DFT results

According to DFT-PBEsol, GeC (F-43m) (lattice fixed to that of SiC) has a calculated E<sub>g</sub> (direct) of 4.757 eV. According to HSE06@PBE, Ca<sub>3</sub>BN<sub>3</sub> (P4/mmm) (uniaxial strain ε = +2.25% along [100]) has a calculated E<sub>g</sub> (direct) of 1.536 eV. According to DFT-PBEsol, ZrTiO<sub>4</sub> (Pmn2<sub>1</sub>) ((001) biaxial strain, ε = -1%) has a calculated E<sub>g</sub> (direct) of 3.423 eV. Measurements on unstrained ZrTiO4 (alloy, Pbcn) find a band gap of 3.65 eV (diffuse reflectance at room temperature). According to RPBE+D3, MgHg<sub>4</sub>S<sub>5</sub> (I-4) has a calculated E<sub>g</sub> (direct) of 0.363 eV. According to PBE0@PBE, β-Mg<sub>2</sub>P<sub>2</sub>O<sub>7</sub> (C2/m) has a calculated E<sub>g</sub> (direct) of 8.441 eV. At the DFT-r2SCAN level, Hf<sub>2</sub>TiO<sub>6</sub> (P-3m1) (15 GPa) shows a calculated E<sub>g</sub> (direct) of 2.487 eV. At the optB88-vdW level, Pb3ZrTi2O9 (Pmm2) (+1.6% biaxial strain in the (001) plane, other dimensions held) shows a calculated E<sub>g</sub> (direct) of 2.342 eV. According to GW (G₀W₀@PBE), KSnSb (P6<sub>3</sub>mc) has a calculated E<sub>g</sub> (direct) of 0.463 eV. According to DFT-r2SCAN, ilmenite-type LiTaO3 (R-3) has a calculated E<sub>g</sub> (direct) of 4.911 eV. As measured, LiTaO3 (R3c) has a smallest direct gap of 4.9 eV (298 K). According to DFT-PBEsol, PbIn<sub>2</sub>O<sub>4</sub> (Ama2) (+0.75% shear deformation between [001] and [010]) has a calculated E<sub>g</sub> (direct) of 2.464 eV. At the rSCAN level, AgAlSeTe (Cc) ((001) biaxial strain, ε = -3.6%) shows a calculated E<sub>g</sub> (direct) of 1.554 eV. At the GW (G₀W₀@PBE) level, hexagonal Li3Sb (P63/mmc) shows a calculated E<sub>g</sub> (direct) of 2.624 eV. Measurements on Li3Sb (Fm-3m) find a smallest direct gap of 3.1 eV (film, optical).